Compound & Space group & System & Functional & V/N [Å³ per atom] & measured \\
\hline
tetragonal Cd1 Se1 & P4_2/mnm & (100) biaxial strain, ε = +1.5% & Stillinger-Weber (force field) & 30.6 & unstrained Cd1 Se1 (P63mc): volume 28.05 Å³/atom (diffraction) \\
hexagonal Se6 Ti1 W2 & P-6m2 & - & r²SCAN+rVV10 & 21.8 & - \\
tetragonal Bi2 Ni1 Sc1 & P4/nmm & under 1.5 GPa pressure & PET-OMat-S (machine-learned potential) & 22.1 & - \\
tetragonal Pd1 Si2 Ti1 & P4/mmm & (001) biaxial strain, ε = -1% & DFT-PBEsol & 13.7 & - \\
rhombohedral C1 Ge1 Pb8 & R3m & - & DFT-r2SCAN & 35.0 & - \\
CdHg3BeSe5 & Imm2 & - & DFT-PBEsol & 26.1 & - \\
zircon-type ScVO4 & I4_1/amd & [001] axis strained uniaxially by -1.2% & vdW-DF3-opt2 & 11.7 & unstrained ScVO4 (I41/amd): volume 11.79 Å³/atom (296 K, diffraction) \\
monoclinic Cu2 S3 Se1 Sn1 Zn1 & Cc & - & DFT-PBEsol & 20.3 & - \\